Computed values

gallium(III) arsenide, -2.4% strain applied along the [110] axis / PET-OMat-S (machine-learned potential) / atomic volume: 23.5 Å3/atom; vs lab value: unstrained GaAs (F-43m): volume 22.59 Å³/atom (diffraction)